Within r2SCAN with spin-orbit coupling in second variation, FePtGe2 (space group P21/m) is found to have an orbital moment of the most magnetic atom in r2SCAN of 0.042 μB. CoF$_{4}$ (space group P2$_{1}$/c, #14) (element: Li) was studied in r2SCAN+U, where its mean binding energy of Li in the voids equals 6.64 eV per atom, its mean voltage on filling with Li equals 6.64 V, its swelling on filling with Li equals 2.3 %, its Li atoms taken up per formula unit equals 0.5 and its energy above rivals once filled with Li equals 25 meV per atom. Within r2SCAN+rVV10, chalcopyrite InAlAs2 (space group I-42d) is found to have a net magnetic moment of 0.00 μB/atom. Cr$_{4}$BeB$_{4}$ (space group Immm, #71) was studied in GGA-PBE, where its formation energy equals -0.46 eV/atom. Within r2SCAN+D4, Bi$_{3}$SBr$_{7}$ (space group P3m1, #156) is found to have a net magnetic moment of 0.00 μB/atom. Ca$_{2}$ZrSi$_{4}$O$_{12}$ (space group P2$_{1}$/m, #11) was studied in r²SCAN, where its formation energy equals -3.27 eV/atom. CoMn$_{2}$O$_{5}$(OH) (space group P2$_{1}$, #4) was studied in r2SCAN+rVV10, where its density equals 5.43 g/cm³, its energy above competing phases equals 22 meV/atom and its cohesive energy equals 4.87 eV/atom. NiZr$_{4}$S$_{8}$ (space group P2$_{1}$/m, #11) was studied in PBEsol+DMFT at 600 K with a fixed double counting, paramagnetic, where its paramagnet's gap by DMFT equals 0.4 eV, its largest instantaneous local moment along one axis by DMFT equals 1.02 μB and its paramagnet's largest lasting local moment along one axis by DMFT equals 0.0 μB. LiGaI$_{3}$ (space group P2$_{1}$/m, #11) was studied in r²SCAN, where its formation energy equals -0.90 eV/atom. YSiI (space group P$\bar{3}$m1, #164) was studied in r2SCAN+rVV10, where its volume equals 27.4 Å³/atom. Measurements on WB (β, orthorhombic Bf CrB-type, Cmcm) find a Young's modulus of 608 GPa. WB (space group P2$_{1}$3, #198) was studied in GGA-PBE, where its shear modulus equals 120 GPa and its Young's modulus equals 317 GPa. As measured, Mn0.5Cr0.5O2 (alloy, orthorhombically distorted rutile, CaCl2 type, Pnnm) has a saturation moment per atom of 0.107 μB. Within r2SCAN+U, MnCrO$_{4}$ (space group Cmcm, #63) is found to have a largest atomic moment of 4.06 μB, a magnetisation of 0.77 T and a lead of parallel spins over the best other order of 2 meV per magnetic atom. SrMgGeSe4 (space group Ama2) was studied in GGA-PBE, where its net magnetic moment equals 0.00 μB/atom. Lu$_{2}$Po$_{2}$Te (space group R$\bar{3}$m, #166) was studied in HSE06+D3, where its calculated least direct gap equals 1.73 eV and its density equals 9.21 g/cm³. BeMnWBr$_{7}$ (space group C222$_{1}$, #20) was studied in r2SCAN+U+rVV10, where its net magnetic moment equals 0.00 μB/atom. When Ba(OH)2(H2O)3 (Pnma) is measured, the formation enthalpy is -442 kcal/mol, or -1.369 eV/atom (298 K). Ba(OH)2·3H2O (space group Pm) was studied in r²SCAN, where its formation energy equals -1.34 eV/atom. ThAuSi (space group P$\bar{6}$m2, #187) was studied in anisotropic Eliashberg theory in PBEsol, where its superconducting temperature by anisotropic Eliashberg theory equals 7.8 K. Within the Bethe-Salpeter equation (on r2SCAN's bands), Cs$_{2}$PdCl$_{4}$ (space group P4/mmm, #123) is found to have a binding energy of the lowest singlet exciton by the Bethe-Salpeter equation of 2.946 eV, a height of the first bright exciton above the lowest singlet of 2006 meV, a total oscillator strength of the first bright exciton of 0.32 per nm³, a best-polarised oscillator strength of the first bright exciton of 0.5 per nm³ and a height of the lowest singlet exciton above the lowest triplet of 576.2 meV. Within GGA-PBEsol, Fe2Ni6N (space group Fm-3m) (remark: the magnetic order is undecided) is found to have a net magnetic moment of 1.02 μB/atom. Within the learned potential PET-OMat (on structures that it relaxed and DFT didn't), PuOF$_{2}$ (space group Cmc2$_{1}$, #36) (ion: F, by: vacancy) is found to have a migration barrier for F by vacancies, by a learned potential of 0.13 eV and a migration barrier for F by vacancies in all three directions, by a learned potential of 0.52 eV. Experimentally, Ca3WO6 (P21/c) has a band gap of 3.6 eV (powder, diffuse reflectance). Ca$_{3}$WO$_{6}$ (space group P2$_{1}$/c, #14) (compare: structure) was studied in GGA-PBE, where its band gap in PBE equals 3.19 eV. SrFeOSe (space group P6$_{3}$mc, #186) was studied in r2SCAN+rVV10, where its calculated band gap equals 0.64 eV. Rb$_{2}$CrF$_{5}$ (space group Cmcm, #63) was studied in r²SCAN, where its formation energy equals -3.14 eV/atom. Within r²SCAN, Y$_{3}$Ir$_{2}$ (space group R$\bar{3}$, #148) is found to have a formation energy of -0.82 eV/atom.